| formula | space group | expt. | theory | remark | highest phonon wavenumber at q = 0 (without LO–TO splitting) [1/cm] |
|---|---|---|---|---|---|
| indium monoselenide | I4/mmm | InSe (gamma (layered), R3m): highest zone-centre phonon 227 cm⁻¹ (Raman) | r2SCAN | has imaginary modes; without LO-TO splitting | 216 |
| CsAl(SO4)2 | P-3m1 | - | r2SCAN | has imaginary modes; without LO-TO splitting | 1305 |
| Sc3Te2S2 | C2/m | - | r2SCAN | without LO-TO splitting | 298 |
| calcium squarate | I41/amd | - | r2SCAN | without LO-TO splitting | 2279 |
| RhPS4 | P-1 | - | r2SCAN+rVV10 | without LO-TO splitting | 636 |
| SrCoF4 | I4/mcm | - | r2SCAN+U | has imaginary modes; without LO-TO splitting | 464 |
| Fe6GeSi | P4/mmm | - | r2SCAN | without LO-TO splitting | 339 |
| ZnTbCsSe3 | Cmcm | - | r2SCAN+rVV10 | without LO-TO splitting | 234 |
| CrBiF6 | R-3 | - | r2SCAN+U | has imaginary modes; without LO-TO splitting | 577 |
| MnHf2 | Fd-3m | - | r2SCAN | without LO-TO splitting | 225 |
| NbNi2BO6 | Pnma | - | r2SCAN+U | without LO-TO splitting | 1024 |
| DyO2H2Cl | P21/m | - | r2SCAN+rVV10 | without LO-TO splitting | 3713 |
| WZrCa2O6 | P21/c | - | r2SCAN+U | without LO-TO splitting | 778 |
| TaRhSr4O8 | Cmmm | - | r2SCAN | without LO-TO splitting | 887 |
| cesium hexafluoromanganate(IV) | Fm-3m | highest zone-centre phonon 619 cm⁻¹ (powder, infrared absorption in Nujol mull) | r2SCAN+U | without LO-TO splitting | 614 |
| VAgF5 | C2/c | - | r2SCAN+U | has imaginary modes; without LO-TO splitting | 668 |